DFT results

NiPtAl14 (Cmmm) / EAM (force field) / mean atomic volume 15.9 Å3/atom
TiVSi4 (Pm) / r2SCAN+D3(BJ) / mean atomic volume 13.2 Å3/atom
GaIn2K (F-43m, no. 216) / RPBE / mean atomic volume 29.6 Å3/atom
S4SnW (Pmma, no. 51) / PBE+D3(BJ) / mean atomic volume 19.9 Å3/atom
Bi3In4P (I4mm, no. 107) / DFT (PBEsol) / mean atomic volume 27.6 Å3/atom
ordered Hf0.25Ti0.75O2 (P3m1, no. 156) / DFT (PBE) / mean atomic volume 26.0 Å3/atom
R-MnO2 / DFT (PBEsol) (remark: not the ground state) / mean atomic volume 9.8 Å3/atom; vs measured: volume = 9.96 Å³/atom (diffraction)
Al4Cu7Ni5 (P-43m, no. 215) / PET-OMat-S (machine-learned potential) / mean atomic volume 11.9 Å3/atom
Zr3NbB8 (P6/mmm) / DFT (PBE) / mean atomic volume 10.0 Å3/atom
CoNbO4 (C2/m) / PET-MAD-S 1.6 (machine-learned potential) / mean atomic volume 11.7 Å3/atom; vs measured: volume = 11.76 Å³/atom (diffraction)
Al4CuNi11 (Pm-3m, no. 221) / PET-OMat-S (machine-learned potential) / mean atomic volume 11.4 Å3/atom
GeO6Sc2Ti (R3, no. 146) / optB88-vdW / mean atomic volume 12.1 Å3/atom